TiSn2S4Se2 (P-3m1)
functional: PBE+D3(BJ)
volume per atom: 22.1 A^3/atom

BiVO4 (P-4m2), at 20 GPa
functional: WC
volume per atom: 10.1 A^3/atom
expt.: BiVO4 (Pbcn) at ambient pressure: volume 13.51 Å³/atom (diffraction)